{"compound": "Si7Ge3Sn4", "space_group": "R3m", "system": "at 1.5 GPa", "method": "r2SCAN", "V/N [Å³ per atom]": 24.0}
{"compound": "orthorhombic perovskite BaTiO3", "method": "rigid-ion Morse (force field)", "remark": "doubtful", "V/N [Å³ per atom]": 12.8, "experiment": "volume 12.87 Å³/atom (diffraction)"}
{"compound": "Li4CuAsF3", "space_group": "P6/mmm", "method": "PET-MAD-S 1.6 (machine-learned potential)", "remark": "without LO-TO splitting", "highest phonon wavenumber at q = 0 (without LO–TO splitting) [1/cm]": 626}
{"compound": "tetragonal Ga1 Mg2 P4 V1", "space_group": "I-4, #82", "system": "-1% biaxial strain in the (100) plane", "method": "r2SCAN", "V/N [Å³ per atom]": 21.9}
{"compound": "monoclinic Ir1 Si4 Ti3", "space_group": "Pm, #6", "system": "+0.5% biaxial strain in the (001) plane", "method": "PBEsol", "V/N [Å³ per atom]": 14.2}
{"compound": "cubic Hf1 O4 Ti1", "space_group": "F-43m, #216", "system": "+1% biaxial strain in the (001) plane", "method": "LDA", "V/N [Å³ per atom]": 26.4}
{"compound": "WMoN2", "space_group": "Imm2", "system": "-2.4% uniaxial strain along [010]", "method": "PBE", "longest N–neighbour distance in the first coordination sphere [Å]": 2.231, "average transverse strain [%]": 0.745}
{"compound": "trigonal Ge1 S1 Se1", "space_group": "P3m1, #156", "method": "LDA", "softest optical mode frequency at q = 0 (negative if unstable) [1/cm]": 29.29}
{"compound": "hexagonal Ga1 In1 S1 Se1", "space_group": "P-6m2, #187", "system": "-0.75% biaxial strain in the (0001) plane", "method": "PBE+D3(BJ)", "V/N [Å³ per atom]": 25.0}
{"compound": "Sb1 Sc1 Se2 Te1", "system": "freestanding sheet, +2% biaxial strain in its plane", "method": "HSEsol", "calculated Eg^dir [eV]": 1.657}
{"compound": "Ta6RhPt", "space_group": "P4/mmm", "method": "PET-MAD-S 1.6 (machine-learned potential)", "E_form [eV atom⁻¹]": -0.18}
{"compound": "tetragonal Al", "space_group": "I41/amd, #141", "method": "PBE", "basal-plane resistivity scaling figure of merit (ρ0λ) [10⁻¹⁶ Ω m²]": 5.099, "ρλ figure of merit for c-axis transport [10⁻¹⁶ Ω m²]": 4.321}